We ran PBEsol on Hf2TiN2 (space group No. 12) and found that its Debye temperature (elastic) is 475.7 K.
When P incorporated on the As sublattice in skutterudite IrAs3 (on 1 of 24 sublattice sites) is calculated with PBEsol, the substitution energy is -0.3 eV.
When Sc2Ni2Zn (space group No. 71) is calculated with LDA, the N(E) within ~0.2 eV of EF is 0.666 states/eV per atom.
When a (001)-oriented Sc2As surface (space group No. 129) (14.8-Å-thick slab) is calculated with r2SCAN+D3(BJ)-ATM, the workfunction is 2.5 eV.
We ran r2SCAN on a neutral Sb vacancy in B4PAsSb2 (space group I-42m) (32-atom cell) and found that its net spin magnetization integrated over the cell is 0.999 μ_B and its largest local magnetic moment (spin contribution) is 0.109 μ_B.
When Co substituting for Mn in ZrTi3Mn2 (space group P4/mmm) (25% Co) is calculated with MVS, the N(E) within ~0.4 eV of EF is 0.966 states/eV per atom.
When Ga incorporated on the Ti sublattice in perovskite Ti3AlC (on 1 of 24 sublattice sites) is calculated with PBEsol, the substitution energy is 1.9 eV.
When neutral antisite Ni on the Co sublattice in CoNiCuSi (space group No. 216) (32-atom host supercell, chemical potentials taken from the elemental phases) is calculated with r2SCAN+rVV10, the formation energy E_f is -0.4 eV.
When Be2CuGaTe4 (space group No. 121) is calculated with r2SCAN0, the computed width of the largest electronic gap close to EF is 2.446 eV and the computed E_LUMO − E_HOMO is 2.446 eV.
We ran rSCAN on Bi incorporated on the Si sublattice (next to 3 Ge, 2 Si and 5 W) in W4Ge3Si5 (space group No. 38) (on 1 of 15 sublattice sites) and found that its N(E) within ~0.4 eV of EF is 0.165 states/eV per atom.
We ran HSEsol on a (100)-oriented Ga5P2Sb3 surface (space group No. 44) (8.3-Å-thick slab) and found that its computed smallest direct gap is 1.412 eV. As measured, GaP0.40Sb0.60 (alloy, zinc blende, F-43m) has a band gap of 1.04 eV (film, 300 K, spectroscopic ellipsometry).
We ran r2SCAN on BaSr5S2Te2Se2 (space group No. 6) and found that its theoretical density is 4.407 g cm⁻³, its average nearest-neighbor distance is 3.152 Å, its a-axis length is 7.849 Å, its b-axis length is 4.539 Å, its c-axis length is 11.13 Å and its interaxial angle β in the conventional cell is 90.23 deg.